{"compound": "HfZrNi3", "space_group": "Cmc21", "method": "N12", "atomic volume [Å3/atom]": 14.8}
{"compound": "Ru3Co2Ni", "space_group": "P3m1", "method": "r2SCAN", "atomic volume [Å3/atom]": 12.3}
{"compound": "Sr2CaLaNi8", "space_group": "R3m", "method": "SevenNet-0 (machine-learned potential)", "atomic volume [Å3/atom]": 16.5}
{"compound": "Nb5S4", "space_group": "I4/m", "method": "r2SCAN", "atomic volume [Å3/atom]": 17.3}
{"compound": "Ti6In2N", "space_group": "P-3m1", "method": "PET-OMat-S (machine-learned potential)", "atomic volume [Å3/atom]": 16.4}
{"compound": "CsS", "space_group": "P-62m", "experiment": "CsS (Immm): volume 43.97 Å³/atom (diffraction)", "method": "r2SCAN", "atomic volume [Å3/atom]": 40.3}
{"compound": "ordered Cs0.5Rb0.5CaAs", "space_group": "P4mm", "method": "PBEsol+D3(BJ)", "atomic volume [Å3/atom]": 32.9}
{"compound": "Li2CdSiTe2Se2", "space_group": "C2", "method": "r2SCAN0", "atomic volume [Å3/atom]": 26.7}